Calculated properties

When Rb2PdPtO4 (Amm2, orthorhombic) is calculated with v2-sregTM, the theoretical energy band gap is 0.00 eV.
We ran DFT-HSE06 on the (001) surface of CrIr2 (Cmcm) (8.5 Å film) and found that its theoretical energy band gap is 0.00 eV.
When Ca4TeSF4 (Cmmm, orthorhombic) is calculated with DD-PBE0, the theoretical energy band gap is 3.80 eV.
When a sheet of BiSbSTe2 is calculated with HSEsol, the theoretical energy band gap is 1.21 eV.
We ran DFT-HSE06 on the Pd3Ni7 (100) surface (C2/m, monoclinic) (19.1 Å thick film) and found that its theoretical energy band gap is 0.00 eV.
When ordered Cd0.5Zn0.5O (Cmc21, orthorhombic) is calculated with HSEsol, the theoretical energy band gap is 1.24 eV.
We ran optB88-vdW on LiInMn4Rh6 (I4/mmm) and found that its theoretical energy band gap is 0.00 eV.
We ran HSE12s+SOC on a 2D sheet of Y2CI2 (P-3m1, trigonal) (3 monolayers) and found that its theoretical energy band gap is 0.86 eV.
We ran DFT-PBEsol on KNaMoO2F4 (P4/nmm) and found that its theoretical energy band gap is 1.66 eV.
When a 2D sheet of PbBi2S4 (R-3m, rhombohedral) (2 monolayers) is calculated with DFT-HSE06, the theoretical energy band gap is 1.46 eV.
When the (101) surface of ZrV2Ga4 (I4/mmm) (4.0 Å film) is calculated with DFT-HSE06, the theoretical energy band gap is 0.00 eV.
When the (110) surface of Pd8Si2S (C2/m) (3.8 Å film) is calculated with DFT-HSE06, the theoretical energy band gap is 0.00 eV.
We ran HLE17 on Ba2Sr2SeTe3 (Cmmm) and found that its theoretical energy band gap is 2.57 eV.
When the RhNiAl2 (110) surface (Fm-3m, cubic) (16.6 Å thick film) is calculated with DFT-r2SCAN, the theoretical energy band gap is 0.00 eV.
When the TlAuI6 (100) surface (C2/m, monoclinic) (7.2 Å thick film) is calculated with DFT (LDA), the theoretical energy band gap is 0.00 eV.
We ran DFT-HSE06 on Rh3Co3Al2 (Pm, monoclinic) and found that its theoretical energy band gap is 0.00 eV.
We ran DFT-PBEsol on a (100) film of MgBiS2Br (about 13 Å thick (on the ordered crystal's own axes), with In for the outermost Bi) and found that its theoretical energy band gap is 1.62 eV.
When Au4Ag3CdIn (Cm, monoclinic) is calculated with LDA (VWN), the theoretical energy band gap is 0.00 eV.
Experiment gives bulk MoB (β, Cmcm) a band gap of 0 eV (metallic, no gap). We ran DFT-HSE06 on the beta-MoB (100) surface (Cmcm, orthorhombic) (4.7 Å thick film) and found that its theoretical energy band gap is 0.00 eV.
When the (100) surface of HfRuNiSi2 (I-4m2) (3.8 Å film) is calculated with DFT-HSE06, the theoretical energy band gap is 0.00 eV.
When PdSe6I2 (P-1) is calculated with r2SCAN+D3(BJ), the theoretical energy band gap is 0.76 eV.
We ran DFT-HSE06 on the RbKPtTe2 (100) surface (Imm2, orthorhombic) (4.0 Å thick film) and found that its theoretical energy band gap is 0.36 eV.
When the (001) surface of ZrIr (Cmcm) (8.6 Å film) is calculated with DFT-HSE06, the theoretical energy band gap is 0.00 eV.
When the (001) surface of Hf2Ti2N3 (C2/m) (15.2 Å film) is calculated with r2SCAN+rVV10+SOC, the theoretical energy band gap is 0.00 eV.
When Sc8AlInBi2N4 (Imm2) is calculated with DFT-HSE06, the theoretical energy band gap is 0.00 eV.
We ran DFT (LDA) on the (10-10) surface of BaRh2In (R-3m) (5.3 Å film) and found that its theoretical energy band gap is 0.00 eV.
We ran DFT-HSE06 on a 2D sheet of WSnS4 (Cm, monoclinic) (3 monolayers) and found that its theoretical energy band gap is 0.00 eV.
When bulk IrIn3 (P42/mnm) is measured, the band gap is 0 eV (metallic, no gap). When the IrIn3 (110) surface (Pnma, orthorhombic) (13.9 Å thick film) is calculated with DFT-PBEsol, the theoretical energy band gap is 0.00 eV.
We ran MGGAC on a slab cut parallel to the (100) plane of LaPtAuAl2 (approximately 9 Å thick, indexed in the ordered unit cell, with Cd on the outermost Al sites) and found that its theoretical energy band gap is 0.00 eV.
When the CoNi (010) surface (Pnma, orthorhombic) (7.9 Å thick film) is calculated with r2SCAN+rVV10, the theoretical energy band gap is 0.00 eV.
When KNbO3 (R-3, rhombohedral) is calculated with DFT-HSE06, the theoretical energy band gap is 5.45 eV.
Experiment gives bulk LaI3 (Cmcm) a band gap of 3.3 eV. When a 2D sheet of LaI3 (Cmcm, orthorhombic) (3 monolayers) is calculated with HISS, the theoretical energy band gap is 3.07 eV.